Crystal	Symmetry	System	Functional	Remark	Result	lab value
trigonal tellurium (Te)	P3121	-	PBEsol	doubtful	elastic constant C44 49.81 GPa; Poisson's ratio (Hill average) 0.232; longitudinal speed of sound in a polycrystal 3.302 km/s; transverse speed of sound in a polycrystal 1.950 km/s; elastic Debye temperature 203.2 K	C44 = 31.4 GPa (trigonal, single crystal), Poisson's ratio = 0.33 (hexagonal), longitudinal speed of sound = 2610 m/s, transverse speed of sound = 1.41 km/s (polycrystal, 98% dense, ultrasonic pulse-echo), Debye temperature = 153 K (low-temperature value)
rhombohedral NiHfO3	R3c	with the lattice vectors of NiTiO3	HSE06	-	net moment 0.00 μB/atom	-